According to r2SCAN meta-GGA, RuCa2O4 [Cmce] (ε_biax = +2% in the (001) plane) has a D(E) averaged from about 0.4 eV below to about 0.4 eV above E_F of 0.209 states/eV per atom, a spin polarization near E_F of -77.61 %, a largest local spin magnetic moment μ_spin of 1.452 μ_B, an energy difference ΔE with respect to the unstrained lattice of 6.521 meV per atom and a mean in-plane normal stress in the tension-positive convention of 4.283 GPa. In experiments on unstrained RuCa2O4 (S-Pbca (insulating)), the ordered moment is 1.3 μB (for Ru, neutron powder diffraction).

At the r2SCAN meta-GGA level, A15 GaMo3 (-0.75% [001] uniaxial strain) shows an average volume per atom of 15.0 Å³ per atom. Experimentally, unstrained GaMo3 (Pm-3n) has a volume of 15.06 Å³/atom (30 K, diffraction).